Calculated properties

formula & space group & case & method & remark & result & measured \\
\hline
cubic Li1 Zn1(110) slab & Pm3̄m & 8.6-Å-thick slab & DFT (PBEsol) & - & surface energy σ 0.65 J m-2 & - \\
FeI2 & - & sheet, under +0.5% of biaxial strain in its plane & DFT (PBEsol) & not the ground state & workfunction 4.97 eV & - \\
YLuCl6 & C2 & sheet, 2 layers & vdW-DF-cx & - & CBM depth below vacuum 3.28 eV & - \\
hexagonal hafnium diboride & - & Ga replacing B (GaB), 1 out of 16 & r2SCAN meta-GGA & - & density of states N(E) averaged over approximately E_F ± 0.4 eV 0.090 states/eV per atom & - \\
Mo6C5 & C2/m & (110) surface, 13.3 Å film & DFT (PBE) & - & density of states N(E) averaged over approximately E_F ± 0.2 eV 0.590 states/eV per atom & - \\
rhombohedral Ge1 Mg1 O6 Ti2 & R3 & - & DFT (PBE) & - & mass density 4.254 g/cc; nearest-neighbor distance averaged over all atoms 1.944 Å; lattice constant a 5.198 Å; cell parameter along the c axis 14.44 Å; avg. distance from Mg to its 6 NNs 2.144 Å; avg. distance from Ge to its 6 NNs 2.295 Å & - \\
zinc blende indium antimonide(110) slab & F4̄3m & 6.9-Å-thick slab & r²SCAN+rVV10 & - & CBM depth below vacuum 4.48 eV & electron affinity = 4.59 eV (single crystal, (110) face, photoelectric threshold minus gap) \\
tetragonal P1 Sn1 Sr1(100) slab & P4/nmm & 6.5-Å-thick slab & r2SCAN meta-GGA & - & workfunction 3.34 eV & - \\
cubic Ni3 Pd1 Sn4 Zr4 & P4̄3m & - & DFT (PBE) & doubtful: the gap is so narrow that the bands may be inverted & conduction-band effective mass 0.52 m_e & - \\
orthorhombic Al3 N2 P1(110) slab & Cmc2₁ & 15.1-Å-thick slab & PBE+D3(BJ) & - & IP 5.83 eV & - \\
hexagonal ordered GaS₀.₅Se₀.₅ & P6̄m2 & - & MACE-MPA-0+D3(BJ) (machine-learned potential) & - & V/N 23.5 Å^3/atom & - \\
rhombohedral Ag1 Bi2 Cu1 Li4 & R3m & - & DFT (PBEsol) & - & lattice constant a 4.655 Å; cell parameter along the c axis 22.79 Å & - \\
tetragonal As2 O1 Sr4 & I4/mmm & Ba replacing Sr (BaSr) (10-fold site), 1 out of 20 & MACE-MPA-0 (machine-learned potential) & - & energy of substitution -0.01 eV & - \\
cubic ordered Mg₀.₇₅Zn₀.₂₅O & Pm3̄m & - & DFT (PBEsol) & - & frequency of the highest optical mode at Γ in the computed cell 516.5 cm⁻¹; formation energy referenced to the Fm3̄m phases of MgO and ZnO -6.070 meV atom⁻¹ & - \\
trigonal ordered AlP₀.₅As₀.₅ & P3m1 & neutral As vacancy (VAs), calculated in a cell of 36 atoms & AM05 & doubtful: the moment doesn't fit the electron count, so bands are partly filled on this k-mesh & total spin magnetic moment of the cell 0.779 Bohr magnetons; max. atomic spin moment m_s 0.033 Bohr magnetons & - \\
hexagonal molybdenum mononitride & P6₃/mmc & neutral N vacancy (VN), Mo-rich limit, 32-atom supercell & PET-OMAD-S (machine-learned potential) & - & defect formation energy 0.42 eV & - \\
monoclinic Al2 As5 Ga4 Sb1 & Cm & - & PET-OMAD-S (machine-learned potential) & - & V/N 23.7 Å^3/atom & - \\
InGaNSb & P3m1 & Sn substituting for Ga, 11.1% Sn & DFT (PBEsol) & - & lattice constant a 3.901 Å; cell parameter along the c axis 6.624 Å; avg. dopant–NN distance 2.122 Å; change in average atomic volume 1.864 % & - \\
cubic ordered Ta₀.₅Nb₀.₅(110) slab & Pm3̄m & 9.3-Å-thick slab & DFT (PBEsol) & - & computed E_gap 0.00 eV & - \\
orthorhombic Ag3 Cu3 Sn2 & Pmm2 & - & DFT (PBEsol) & - & lattice constant a 4.476 Å; unit-cell parameter b 5.794 Å; cell parameter along the c axis 4.978 Å & - \\
9R-ZnS & R3m & (11-20) surface, 7.7 Å film & DFT-LDA & - & surface energy σ 0.62 J m-2 & - \\
monoclinic ordered Ge₀.₅Si₀.₅O₂(001) slab & P2₁ & 7.0-Å-thick slab & DFT (PBEsol) & - & IP 8.06 eV & - \\
wolframite-type manganese tungstate(001) slab & - & 5.0-Å-thick slab & HSE06 hybrid DFT & - & max. atomic spin moment m_s 4.496 Bohr magnetons & - \\
rhombohedral Al1 Ga1 O3 & R3̄ & neutral Ga-on-Al antisite defect (GaAl), calculated in a cell of 40 atoms & DFT (PBEsol) & - & computed widest gap in the density of states around E_F 3.924 eV; computed electronic gap between occupied and empty levels 3.924 eV & Al1 Ga1 O3 (alloy, R-3c): band gap = 6.45 eV (film, XPS energy-loss onset) \\